1. CdMgPF (space group P-6m2): DFT (LDA) cell volume per atom 19.6 Å3/atom
2. zinc-blende AlSb, uniaxial [110] strain of -0.8%: PET-MAD-S 1.6 (machine-learned potential) cell volume per atom 29.5 Å3/atom; vs experimental value: unstrained AlSb (F-43m): volume 28.86 Å³/atom (diffraction)
3. orthorhombic NiPdCoMn (space group Pmmm, no. 47): PET-OMat-S (machine-learned potential) cell volume per atom 12.5 Å3/atom
4. orthorhombic Al2Cu3Co3 (space group Fmmm, no. 69): DFT (PBEsol) cell volume per atom 11.3 Å3/atom
5. epsilon-InSe: CHGNet 0.3.0+D3(BJ) (machine-learned potential) cell volume per atom 29.1 Å3/atom
6. trigonal NiAs2O6 (space group P-31m, no. 162), (0001) plane strained biaxially by -1%: MACE-MPA-0 (machine-learned potential) cell volume per atom 10.1 Å3/atom
7. rhombohedral PtRu (space group R-3m, no. 166), (0001) plane strained biaxially by -0.5%: DFT (r2SCAN) cell volume per atom 14.3 Å3/atom
8. hexagonal Ag2AuSb (space group P-6m2, no. 187): DFT (PBE) cell volume per atom 20.6 Å3/atom
9. cubic BaLiH3 (space group Pm-3m, no. 221): SevenNet-0 (machine-learned potential) cell volume per atom 12.9 Å3/atom
10. rhombohedral ordered In0.5Al0.5P (space group R3m, no. 160), 8 GPa: r2SCAN+D4 cell volume per atom 20.9 Å3/atom
11. trigonal HfSi3C4 (space group P3m1, no. 156): DFT (LDA) cell volume per atom 11.5 Å3/atom
12. Au4VO4 (space group I-42m): DFT (PBEsol) cell volume per atom 14.9 Å3/atom
13. monoclinic ordered Zr0.25Ti0.75N (space group C2/m, no. 12), uniaxial [001] strain of +0.75%: GFN1-xTB (tight binding) cell volume per atom 9.4 Å3/atom
14. rhombohedral GaInSc2S6 (space group R3, no. 146): vdW-DF-cx cell volume per atom 20.7 Å3/atom
15. monoclinic Ba4Zn2AsPBi2 (space group Cm, no. 8): PET-OMat-S+D3(BJ) (machine-learned potential) cell volume per atom 33.1 Å3/atom
16. tetragonal MoHfO5 (space group I4mm, no. 107), 5 GPa: DFT (PBEsol) cell volume per atom 18.3 Å3/atom
17. rhombohedral AlGaIn2O6 (space group R3, no. 146), (0001) plane strained biaxially by +0.8%: DFT (PBE) cell volume per atom 11.4 Å3/atom
18. trigonal ordered PtS1.5Se0.5 (space group P3m1, no. 156): DFT (LDA) cell volume per atom 17.4 Å3/atom
19. rhombohedral SnCdSe2 (space group R-3m, no. 166): DFT (PBE) cell volume per atom 25.8 Å3/atom
20. orthorhombic LaMg2 (space group Cmcm, no. 63): DFT (PBE) cell volume per atom 28.4 Å3/atom; vs experimental value: LaMg2 (Fd-3m): volume 28.49 Å³/atom (295 K, diffraction)
21. rhombohedral ZrSrN2 (space group R-3m, no. 166), (0001) plane strained biaxially by -0.8%: BLYP cell volume per atom 15.1 Å3/atom
22. rhombohedral Ga4Fe6Li (space group R-3m, no. 166), (0001) plane strained biaxially by -3%: MACE-MPA-0 (machine-learned potential) cell volume per atom 12.7 Å3/atom
23. cubic AlTlO2 (space group Fd-3m, no. 227): DFT (LDA) cell volume per atom 15.7 Å3/atom; vs experimental value: AlTlO2 (R-3m): volume 14.90 Å³/atom (diffraction)
24. zinc-blende Si0.5Ge0.5: rSCAN cell volume per atom 21.4 Å3/atom